Simulation summary

| Crystal | Space group | Case | expt. | Method | Remark | Result |
|---|---|---|---|---|---|---|
| trigonal Li3TlGa2O6 | P-31m | - | - | HSE06 | - | calculated minimum direct band gap 3.03 eV; calculated band-gap energy (incl. SOC) 3.01 eV |
| Cu2Sb-type MnAlGe | P4/nmm | (100) surface | - | r2SCAN | - | E_surf 1.30 J/m² |
| C14 Laves phase KAu2 | P63/mmc | - | - | r2SCAN | - | shear modulus G 24 GPa; E 64 GPa |
| tetragonal Re2ZnAl | P4mm | - | - | r2SCAN | - | ΔH_f -0.15 eV/atom |
| B2 AuCd | Pm-3m | - | formation enthalpy = -37.8 kJ/mol | r2SCAN | - | ΔH_f -0.21 eV/atom |
| triclinic Tl4Sn5S12 | P-1 | - | - | r²SCAN+rVV10 | - | net magnetic moment μ 0.00 μ_B/atom |
| monoclinic Li18CaMg2Hf6Zr6N24 | C2/m | - | - | r2SCAN | - | atomic volume 10.7 Å³/atom |
| tetragonal Li2MgNiAs2 | I-42d | - | - | HSE06 | - | calculated minimum direct band gap 1.25 eV |
| monoclinic Ag6AuSc5(SeO4)12 | C2/m | - | - | HSE06 | - | calculated band-gap energy (incl. SOC) 1.65 eV |
| Li5Ti2TaSi3O15 | Cmme | - | - | r2SCAN | - | crystallographic density D_x 3.87 g/cc; E_compound − E_competing phases 25 meV per atom; crystal binding energy relative to isolated atoms 6.08 eV/atom |
| cubic Li3B3Te2O12 | Ia-3d | - | - | r2SCAN | - | net magnetic moment μ 0.00 μ_B/atom |
| monoclinic Y4As2S3 | P2/m | - | - | r²SCAN+D4 | - | bulk elastic modulus 40 GPa |
| monoclinic Hf2Ta4C5 | C2/m | - | - | r2SCAN | - | atomic volume 12.5 Å³/atom |
| monoclinic KS9 | C2 | - | - | r²SCAN+rVV10 | - | net magnetic moment μ 0.00 μ_B/atom |
| CaTa2O6 | R3 | - | - | r2SCAN | - | ΔH_f -3.22 eV/atom |
| HgBeTe2 | Pmc21 | - | - | r²SCAN+rVV10 | - | net magnetic moment μ 0.00 μ_B/atom |
| WBS3 | R3m | - | - | HSE06+D3 | - | atomic volume 15.3 Å³/atom |
| rhombohedral K2BiNbO6 | R3 | - | - | HSE06 | - | calculated energy band gap 2.61 eV |
| monoclinic CsV3O8 | P21/m | - | - | r²SCAN+rVV10 | - | ΔH_f -2.58 eV/atom |
| monoclinic BiSc2SbO8 | P2 | - | - | an optimally tuned hybrid (PBE-based, with a spin-orbit correction) | - | calculated direct–fundamental bandgap difference (optimally tuned hybrid functional) 0.00 eV |
| LaY3Hf2Ta2N10 | P1 | (010) surface | - | r2SCAN | perhaps lowered by a distortion | E_surf 1.76 J/m² |
| rhombohedral CaInGe2Te4 | R-3m | (01-15) face | - | r2SCAN | - | E_vac − E_F 4.40 eV |
| orthorhombic BeSi4O9 | Ccc2 | start: r²SCAN | - | G0W0@r²SCAN | - | lowest direct r2SCAN+G0W0 bandgap 9.68 eV; E_g,dir − E_g (G0W0 on r2SCAN) 0.22 eV |
| Er6NiI10 | P-1 | - | - | the study of doping limits (r²SCAN+rVV10, against HSE06's band edges) | - | CBM energy minus n-type Fermi-level pinning energy -0.72 eV; p-type pinning level E_pin − E_VBM -0.43 eV |
| orthorhombic NbV3O10 | Pmn21 | - | - | r2SCAN | - | crystallographic density D_x 3.42 g/cc; E_compound − E_competing phases 35 meV per atom; crystal binding energy relative to isolated atoms 6.05 eV/atom |
| hexagonal TiInB | P-6m2 | - | - | r2SCAN | - | net magnetic moment μ 0.00 μ_B/atom |
| orthorhombic Mg2GaPN4 | Pmn21 | - | - | HSE06 | - | calculated energy band gap 4.07 eV |
| rhombohedral AlCrO3 | R3c | (11-20) face | - | r2SCAN | - | E_surf 2.19 J/m² |
| orthorhombic TeSeO4 | Ima2 | - | - | HSE06 | - | calculated energy band gap 4.19 eV |
| NaCl-type MnN | - | (100) face | - | PET-MAD | - | MLIP molecular adsorption energy of CO2 (MLIP-relaxed structures) -0.29 eV |
| monoclinic LiMo3B8 | C2/m | - | - | r2SCAN | - | ΔH_f -0.39 eV/atom |
| spinel CdSc2Se4 | - | (100) face | - | r²SCAN+rVV10 | - | E_surf 0.70 J/m² |